First-principles data

Mg3HfPd4 in I4/mmm, neutral Vac_Hf defect, periodic cell with 32 atoms
functional: MGGAC
N(E) within ~0.4 eV of EF: 0.482 states/eV per atom

ScAl2CNO in R-3m, Cl_O defect, 1-in-8 replacement
functional: r2SCAN
ΔE_sub: 5.3 eV

Be2SnSiSb2As2 in P1
functional: r2SCAN
average volume per atom: 23 Å3/atom

Sb6S4Se2Te3 in Cm
functional: LDA
remark: doubtful: the gap is so narrow that the bands may be inverted
electron band mass: 0.23 m_0

1T-TaS2 in P-3m1
functional: HSE06+D3(BJ)
N(E) within ~0.4 eV of EF: 0.350 states/eV per atom

ScHf2B6 in P-31m
functional: LDA
N(E) within ~0.4 eV of EF: 0.177 states/eV per atom

Pd2AuSe3 in P-3m1
functional: HSE06
N(E) within ~0.4 eV of EF: 0.219 states/eV per atom

lisiguangite (CuPtBiS3)
functional: HSE06
a-axis lattice constant: 4.998 angstrom
lattice constant b: 7.739 angstrom
unit cell dimension c: 12.76 angstrom
density ρ: 7.591 g/cm³
⟨dNN⟩: 2.366 angstrom
smallest interatomic separation: 2.304 angstrom
observed: a = 4.925, b = 7.715, c = 12.838 Å (diffraction, on the paper's own axes)